Within SevenNet-l3i5 (machine-learned potential), Sn2GeSi3N8 (space group #6) is found to have a bulk elastic modulus of 164 GPa. B2 iron monoaluminide (uniaxially strained by -1% along [001]) was studied in DFT (PBE), where its cell volume per atom equals 12 A^3/atom. When unstrained FeAl (Pm-3m) is measured, the volume is 12.32 Å³/atom (diffraction).